compound, space group, system, experiment, theory, remark, total magnetic moment per atom [μ_B/atom]
CoNi₅, No. 189, "under biaxial strain of +2% in the (0001) plane, other dimensions fixed", -, PBEsol, -, 0.83
LiLuNiSi, No. 216, in the LiScNiSi lattice, -, SCAN, -, 0.00
B2 MnPd, -, -3% biaxial strain parallel to (111), -, WC, not the ground state, 2.16
Zr₄HfCrN₆, No. 12, -, -, HSE06, -, 0.15
Co₂Pt₂Ni₃, No. 166, uniaxial strain ε = -2.4% along [11̄00], -, PBEsol, -, 0.85
AgMnS₂, No. 160, -, -, HSE06, doubtful: the result may owe much to the strain of another method's geometry, 0.50
Cu₂MnF₆, No. 12, -, -, PBEsol, -, 0.33
full-Heusler MnCo₂Al, -, +1.6% biaxial strain parallel to (110), "unstrained MnCo2Al (Fm-3m): saturation moment per atom 1.002 μB (polycrystal, 4.2 K, magnetisation at 70 kOe)", LDA, -, 1.00
NiCo₆Ge, No. 187, +1.5% biaxial strain parallel to (0001), -, vdW-DF2, -, 1.18
Ni₈Zn, No. 139, uniaxial strain ε = +2% along [110], -, HSE06, -, 0.61
Fe₆Al₂O, No. 225, parallel spin configuration, -, SOGGA, -, 0.86
Fe₃Ni, No. 65, -, -, MS0, -, 2.14
RbMgCrCl₆, No. 149, (0001)-layered antiferromagnetic order, -, PBEsol, -, 0.00
MnN₂O₂, No. 164, -, -, HSE06, -, 0.60
LaNd₂SnO, No. 123, -, -, PBEsol, "doubtful: the cells may be in different spin or electronic states, so their differences needn't come from the stated change", 1.60
TlNiAlF₆, No. 149, +1.2% biaxial strain parallel to (0001), -, WC, -, 0.22